Calculated properties

In experiments on bulk CdS (sphalerite, F-43m), the band gap is 2.42 eV (298 K). Within DFT-PBEsol, zinc-blende cadmium sulfide (1 1 0) (space group F-43m, cubic) (film 10.4 angstroms in thickness) is found to have a calculated band gap of 1.5 eV.

Within DFT-r2SCAN, K2ReI4Cl2 (space group I4/mmm, tetragonal) is found to have a calculated band gap of 1.3 eV.

When bulk ZrN (NaCl type, Fm-3m) is measured, the band gap is 0 eV (a metal, no gap). The (001) surface of rock-salt ZrN (space group Fm-3m) (18.2 Å film) was studied in r2SCAN+SOC, where its calculated band gap equals 0.0 eV.

Experiment gives ZrO2 (P21/c) a band gap of 5.5 eV. Within HSE06@PBE, monoclinic zirconia is found to have a calculated band gap of 5.6 eV.

Within LAK, Pb3Se2Te (1 0 0) (space group Immm, orthorhombic) (film 8.9 angstroms in thickness) is found to have a calculated band gap of 1.1 eV.

In experiments on MgSnO3 (phase not stated), the optical gap is 3.38 eV (film, direct allowed, spray-deposited from 1:1 Mg:Sn solution, annealed at 500 C, Tauc plot). Within DFT-PBEsol, the (11-20) surface of ilmenite-type MgSnO3 (space group R-3) (7.9 Å film) is found to have a calculated band gap of 1.4 eV.

ordered Sr0.5Ca0.5 (space group Pmma, orthorhombic) was studied in DFT-PBEsol, where its calculated band gap equals 0.0 eV.

Si2GeN4 (0 1 0) (space group P21/m, monoclinic) (film 4.4 angstroms in thickness) was studied in PBE+D3(BJ), where its calculated band gap equals 0.7 eV.

Zn7Ag (space group P-6m2, hexagonal) was studied in vdW-DF-C09, where its calculated band gap equals 0.0 eV.

A 2D sheet of MoSTe (space group Cm, monoclinic) (1 monolayer) was studied in PBE0@PBE, where its calculated band gap equals 2.5 eV.

A 2D sheet of ZrTiN2Cl2 (space group P2/m, monoclinic) (2 monolayers) was studied in LDA+U, where its calculated band gap equals 1.2 eV.

MgPb (space group P4/mmm, tetragonal) was studied in PW91, where its calculated band gap equals 0.0 eV.